compound	space group	case	method	remark	result	experiment
SrCu2Sn2Bi4	P21/m	-	r2SCAN	-	density 8.40 g/cm³; energy above competing phases 50 meV/atom; cohesive energy 2.99 eV/atom; states at Fermi level 0.24 per eV per atom	-
WCo6Ge	Fm-3m	-	r2SCAN	-	net moment 0.0 μB per atom	-
Ag1 O5 Ru1 Ta1	Pbam, #55	-	r2SCAN	-	net moment 0.0 μB per atom	-
zinc tin phosphide	Pna21, #33	-	r2SCAN	-	density 4.52 g/cm³; energy above competing phases 10 meV/atom; cohesive energy 3.14 eV/atom	ZnSnP2 (chalcopyrite, I-42d): density = 4.53 g/cm³ (from lattice constants)
Bi3 S5	R-3m, #166	-	r²SCAN+rVV10	the magnetic order is undecided	net moment 0.1 μB per atom	-
Au3 P4 Sc2	P-1, #2	-	r²SCAN+rVV10	-	energy of formation -0.7 eV per atom	-
O5 Rh1 Sr2	Pna21, #33	-	r2SCAN	-	bulk modulus 91 GPa	-
Cu4 Ge2 Sb5	P3, #143	non-spin-polarized	r²SCAN+rVV10	-	density 6.63 g/cm³; cohesive energy 3.40 eV/atom; states at Fermi level 0.195 per eV per atom	-
H8 Pd3 Sc7	P63mc, #186	-	the RPA on a reaction (on r²SCAN's orbitals, with some energies from r²SCAN)	with the correction of another form of a product	energy to give off H2 by the RPA 0.69 eV per molecule	-
O8 Si1 V5	F-43m, #216	-	r²SCAN+U	-	largest altermagnetic splitting 0.30 eV; mean altermagnetic splitting 0.031 eV; lead of the best altermagnetic order over the best other 0.8 meV per magnetic atom	-
β-dicalcium silicate	-	(100)-oriented surface	r2SCAN	-	ionization potential 6.1 eV	-
Al1 Ge3 N5	P21, #4	-	HSE06	-	calculated least direct gap 3.88 eV; density 4.77 g/cm³	-
Ge1 Sn1 Zr1	Cmcm, #63	-	r2SCAN	-	energy of formation -0.5 eV per atom	-
Ga1 Ir1 Mg1 O5	P-1, #2	-	r2SCAN	-	volume 10 Å³ per atom	-
Al1 S6 V3	P-1, #2	-	r2SCAN	-	volume 18 Å³ per atom	-
Cl2 Pb3 Se2	C2/m, #12	-	r²SCAN+rVV10	-	net moment 0.0 μB per atom	-
calcium metasilicate	R-3, #148	-	r2SCAN	-	energy of formation -3.0 eV per atom	CaSiO3 (P-1): formation enthalpy = -1635 kJ/mol (298 K, Kubaschewski's thermochemical tables)
As1 Co5 O8	C2/m, #12	-	r²SCAN+U	-	net moment 0.0 μB per atom	-
Dy2 Eu3 Si3	Fmm2, #42	-	r2SCAN	-	density 6.85 g/cm³; energy above competing phases 35 meV/atom; states at Fermi level 0.55 per eV per atom	-
Ni2IrO5	C2/m	-	r²SCAN+U	-	energy of formation -0.7 eV per atom	-
Bi1 O6 Sn1 Y1	P-1, #2	-	r²SCAN+rVV10	-	energy of formation -2.2 eV per atom	-
hafnium sesquioxide	P42/nmc, #137	-	r2SCAN	-	energy of formation -3.3 eV per atom	-
Ni1 O5 Si1 Ti1	P-1, #2	-	r²SCAN+U	-	volume 10 Å³ per atom	-
Cs5 Cu1 Ge2 S8	Immm, #71	(011)-oriented surface	r2SCAN	-	surface energy 0.2 J/m²	-
Ag2TaSbO6	C2/m	-	r²SCAN+rVV10	-	net moment 0.0 μB per atom	-
B2 Co1 Fe4 Si1	I4/mcm, #140	(102)-oriented surface	r2SCAN	-	work function 4.7 eV	-
ReOCl4	I4	-	r²SCAN+rVV10	-	largest atomic moment 0.29 μB; magnetisation 0.00 T; lead of parallel spins over the best other order -1 meV per magnetic atom	-
SnIrS4	C2/m	-	r²SCAN+rVV10	-	density 4.93 g/cm³; energy above competing phases 149 meV/atom; cohesive energy 4.27 eV/atom	-
MgAs2O6	P-31m	-	HSE06	-	calculated least direct gap 5.45 eV	-
Ru2 Se4 Sn1	Pc, #7	-	r²SCAN+rVV10	-	density 7.82 g/cm³; energy above competing phases 81 meV/atom; cohesive energy 4.37 eV/atom; states at Fermi level 0.10 per eV per atom	-
TlSe-type thallium indium ditelluride	-	-	r²SCAN+rVV10	-	bulk modulus 27 GPa	bulk modulus = 19.4 GPa (tetragonal TlSe-type (B37), powder, high-pressure synchrotron XRD)
cupric oxide	Cccm, #66	-	r²SCAN+U	-	density 6.73 g/cm³	CuO (tenorite, C2/c): density = 6450 kg/m³